{"formula": "SrZrGeO5", "sg": "C2/c", "case": "Sn substituting for Zr, 1 in 4", "xc": "GW (G₀W₀@HSE06)", "theoretical maximum gap around the Fermi energy [eV]": 6.349, "theoretical energy gap between occupied and unoccupied states [eV]": 6.349}
{"formula": "Mg3Ag7Ga2", "sg": "I4/mmm", "case": "neutral missing magnesium atom (14-fold site), 24-atom supercell, referenced to the pure elements", "xc": "SevenNet-0 (machine-learned potential)", "remark": "doubtful: it relaxed to a cell whose proportions differ from the given one's by over 8%", "formation enthalpy [eV]": 0.91}
{"formula": "MnIr5", "case": "(010)-oriented film, around 11 Å in thickness", "xc": "BEEF-vdW", "workfunction [eV]": 5.51}
{"formula": "(1 0 0) ordered Hg0.75Zn0.25Te surface", "sg": "I-42m", "case": "16.0 Å thin film", "xc": "HSE06", "EA [eV]": 4.16}
{"formula": "Ca2ScO3", "sg": "Immm", "case": "(001) surface, 9.9 Å film", "xc": "MS0", "electronic DOS in a window of about ±0.2 eV centered on the Fermi energy [states/eV per atom]": 0.258}
{"formula": "InGaSTe", "sg": "R3m", "xc": "PET-MAD-S 1.6+D3(BJ) (machine-learned potential)", "modulus of rigidity (Hill average) [GPa]": 16.87, "polycrystalline Young's modulus (Hill) [GPa]": 42.63, "c11 [GPa]": 72.32, "c12 [GPa]": 23.14, "c13 [GPa]": 12.16, "c33 [GPa]": 42.84}
{"formula": "stannite Cu2ZnGeSe4", "sg": "I-42m", "case": "rhenium incorporated on the germanium sublattice, substituted fraction x = 1/4", "xc": "PBEsol", "remark": "doubtful", "cell spin magnetic moment [μ_B]": 0.164, "largest local magnetic moment (spin contribution) [μ_B]": 0.085}
{"formula": "ordered Hg0.5Zn0.5S0.5Te0.5", "sg": "P-4m2", "xc": "r2SCAN", "lattice parameter a [Å]": 4.234, "cell length c [Å]": 12.08}
{"formula": "NaAlSi", "sg": "P4/nmm", "case": "germanium incorporated on the silicon sublattice, substituted fraction x = 1/8", "xc": "LDA", "electronic DOS in a window of about ±0.4 eV centered on the Fermi energy [states/eV per atom]": 0.151}
{"formula": "(11-20) ZrAuGa surface", "sg": "P6_3mc", "case": "6.5 Å thin film", "xc": "HSE03", "remark": "doubtful: it includes the strain energy of another functional's geometry", "E_surf [J/m²]": 1.84}
{"formula": "TiFe4Au", "sg": "F-43m", "case": "W substituting for Ti, 1 in 4", "xc": "r2SCAN", "remark": "doubtful", "lattice parameter a [Å]": 6.837, "average bond length at the dopant site (16 nearest neighbors) [Å]": 2.855, "volume change per atom [%]": -0.727}
{"formula": "rutile MoO2", "sg": "P42/mnm", "xc": "r2SCAN", "lattice parameter a [Å]": 4.916, "cell length c [Å]": 2.706, "calculated density [g/cm^3]": 6.499, "average nearest-neighbor distance ⟨dNN⟩ [Å]": 1.956, "smallest interatomic separation [Å]": 1.956, "measured": "a = 4.847, c = 2.814 Å (diffraction); MoO2 (P21/c): density 6.534 g/cm³"}
{"formula": "Ba3Mg2Cu2Sb4", "sg": "P-3m1", "case": "P substituting for Sb (4-fold site), 1 in 16", "xc": "HSE06", "theoretical maximum gap around the Fermi energy [eV]": 0.685, "theoretical energy gap between occupied and unoccupied states [eV]": 0.685}
{"formula": "(1 1 0) NaCl-type LiI surface", "case": "8.4 Å thin film", "xc": "LDA", "valence band maximum below the vacuum level [eV]": 6.17, "measured": "LiI (Fm-3m): ionisation energy 7.3 eV (photoemission threshold)"}
{"formula": "YZn3N3", "sg": "P6_3/mmc", "xc": "r2SCAN", "E_form [eV atom⁻¹]": -0.63}
{"formula": "Ti5Si3", "sg": "P6_3/mcm", "case": "zinc incorporated on the silicon sublattice, substituted fraction x = 1/18", "xc": "r2SCAN", "substitution energy E_sub [eV]": 1.85}
{"formula": "Gd2S3-type Y2O3", "xc": "HSEsol", "theoretical minimum direct band gap [eV]": 4.236, "measured": "Y2O3 (Ia-3): optical gap 5.61 eV (polycrystal, Tauc analysis of the UV absorption edge)"}
{"formula": "ordered MgAl0.5In1.5Te4", "sg": "C2", "xc": "PET-OMAD-S (machine-learned potential)", "modulus of rigidity (Hill average) [GPa]": 13.24, "polycrystalline Young's modulus (Hill) [GPa]": 33.65, "ω_max(Γ) of the simulation cell [cm^-1]": 307.6, "E_mix (ref. MgAl2Te4 and MgIn2Te4, both Ama2) [meV per atom]": 0.016, "νH": 0.271, "longitudinal wave velocity of the polycrystalline aggregate [km s⁻¹]": 2.877}
{"formula": "(0 1 0) HfGeN2O surface", "sg": "Cc", "case": "6.2 Å thin film", "xc": "LDA", "remark": "doubtful: the cells may differ in a second way, such as a distortion that only some of them made, so their differences needn't come from the stated change", "valence band maximum below the vacuum level [eV]": 5.76}
{"formula": "C54 TiSi2", "case": "antimony incorporated on the titanium sublattice, substituted fraction x = 1/12", "xc": "HLE17", "electronic DOS in a window of about ±0.4 eV centered on the Fermi energy [states/eV per atom]": 0.431}
{"formula": "(1 1 0) PtGe2 surface", "sg": "Pnnm", "case": "12.7 Å thin film", "xc": "r2SCAN+SOC", "remark": "doubtful: it includes the strain energy of another functional's geometry", "E_surf [J/m²]": 1.01}
{"formula": "Nb2Se", "sg": "P4/nmm", "case": "sheet, 1 layer", "xc": "PBEsol+DMFT", "largest long-lived d-shell local moment in the paramagnetic state [μ_B]": 0.106, "max. d-shell μ_inst [μ_B]": 1.728, "quasiparticle mass renormalization": 1.115}
{"formula": "Cu4MnTe4", "sg": "I-42m", "case": "iodine incorporated on the tellurium sublattice, substituted fraction x = 1/16", "xc": "PBEsol", "lattice parameter a [Å]": 5.851, "cell length c [Å]": 11.85, "average bond length at the dopant site (5 nearest neighbors) [Å]": 2.688, "volume change per atom [%]": 0.790}
{"formula": "MoTe2", "sg": "P63mc", "case": "sheet, 2 layers", "xc": "rVV10", "cleavage energy Ecl [J/m²]": 0.47}